Calculated properties

Within DFT-r2SCAN, the Sr-Ni-Cu compound SrNi₂Cu₃ [P6/mmm] (same cell size and shape as SrNi₂Zn₃) is found to have a net spin moment of 0.0 μB/atom.

Within DFT-PBEsol, the lanthanum vanadium nickel oxide La₂VNiO₆ [R-3] (remark: not the ground state) is found to have a net spin moment of 0.3 μB/atom.

Within DFT-HSE06, the Ni-Li compound Ni₂Li [P-3m1] (remark: doubtful) is found to have a net spin moment of 0.5 μB/atom.

Within DFT-r2SCAN, the yttrium titanium niobium germanide Y₂TiNbGe₂ [P-4m2] (remark: doubtful) is found to have a net spin moment of 0.1 μB/atom.

Within r2SCAN+rVV10, FrMnCl3 [P63/mmc] (remark: not the ground state) is found to have a net spin moment of 1.0 μB/atom.

Within PBEsol+U, Eu2PdPtGe6 [Amm2] is found to have a net spin moment of 1.4 μB/atom.

Fr2MoCuI6 [Fm-3m] (at 1 GPa) was studied in BEEF-vdW (remark: not the ground state), where its net spin moment equals 0.3 μB/atom.

the V-Cu compound VCu₃ [I4/mmm] (same cell size and shape as VNi₃) was studied in DFT-r2SCAN, where its net spin moment equals 0.5 μB/atom.

Within HSEsol, the magnesium cadmium manganese telluride MgCdMn₄Te₆ [P3m1] (same cell size and shape as MgCdZn₄Te₆) is found to have a net spin moment of 1.7 μB/atom.

Within DFT-HSE06, MnFeZn4 [P4/mmm] (+1.6% uniaxial strain along [100], other dimensions held) is found to have a net spin moment of 1.2 μB/atom.

the Ba-Mn-Sn compound BaMnSn [P4/nmm] was studied in rev-vdW-DF2, where its net spin moment equals 0.0 μB/atom.

the Ti-Ag-Au compound TiAg₂Au [Fmmm] was studied in BEEF-vdW, where its net spin moment equals 0.3 μB/atom.

Within PBEsol+U+SOC, FeBiO4 [Cmmm] is found to have a net spin moment of 0.8 μB/atom.

L10 CoPt [P4/mmm] was studied in DFT-r2SCAN, where its net spin moment equals 1.2 μB/atom. When it is measured, the net moment is 1.2 μB/atom.

Within DFT-r2SCAN, AcCuSeO₆ [P312] (same cell size and shape as AcCuTeO₆) (remark: doubtful: two programs disagree under PBEsol) is found to have a net spin moment of 0.2 μB/atom.

Within r2SCAN+rVV10, the Mn-Ir compound MnIr₇ [Fm-3m] (remark: not the ground state) is found to have a net spin moment of 0.4 μB/atom.

Within DFT-PBEsol, the Ti-Ta-Co-Al compound TiTaCoAl₅ [P4/mmm] (same cell size and shape as TiTaNbAl₅) is found to have a net spin moment of 0.3 μB/atom.

the Fe-Co-Ga compound FeCo₂Ga [Fm-3m] ((001) in-plane biaxial strain of +0.8%) was studied in rSCAN, where its net spin moment equals 1.3 μB/atom. Experiment gives unstrained FeCo2Ga (Fm-3m) a saturation moment per atom of 1.26 μB.

Within DFT-PBEsol, the lanthanum palladium manganese germanide LaPdMnGe₂ [I-4m2] ((110) in-plane biaxial strain of +2%) is found to have a net spin moment of 0.7 μB/atom.

the yttrium cobalt telluride Y₂Co₂Te [P-6m2] was studied in DFT-HSE06, where its net spin moment equals 0.4 μB/atom.

Ru₂TiCN₂ [I4/mmm] (same cell size and shape as Hf₂TiCN₂) was studied in DFT-PBEsol, where its net spin moment equals 0.3 μB/atom.

Within DFT-PBEsol, Ba₃CoN₂O [P4/mmm] is found to have a net spin moment of 0.1 μB/atom.

copper trifluoride [C2/m] ((001) in-plane biaxial strain of -2.4%) was studied in r2SCAN+rVV10, where its net spin moment equals 0.5 μB/atom.

CaMoAsO6 [P312] was studied in DFT-PBEsol, where its net spin moment equals 0.0 μB/atom.

Within LDA+SOC, the Ta-Fe-Ni-Al compound TaFeNiAl [F-43m] is found to have a net spin moment of 0.0 μB/atom.

RbFeO₆Cl [P312] was studied in TM, where its net spin moment equals 0.2 μB/atom.

the Co-Ni compound CoNi₅ [P-62m] was studied in PBEsol+SOC, where its net spin moment equals 0.8 μB/atom.

Within DFT-PBEsol, the Ni-Ir compound NiIr₂ [P-3m1] is found to have a net spin moment of 0.0 μB/atom.

the Mn-Fe-Al compound MnFe₂Al₃ [Cmmm] was studied in mBEEF, where its net spin moment equals 1.1 μB/atom.

Within r2SCAN+rVV10, the manganese mercury telluride Mn₃HgTe₄ [R3m] (remark: not the ground state) is found to have a net spin moment of 1.9 μB/atom.

Within DFT-HSE06, MoTeS₄ [P2/m] ((100) in-plane biaxial strain of +2%) is found to have a net spin moment of 0.3 μB/atom.

the manganese gallium sulfide Mn₂Ga₂S₅ [P-3m1] was studied in v2-sregTM (remark: not the ground state), where its net spin moment equals 1.1 μB/atom.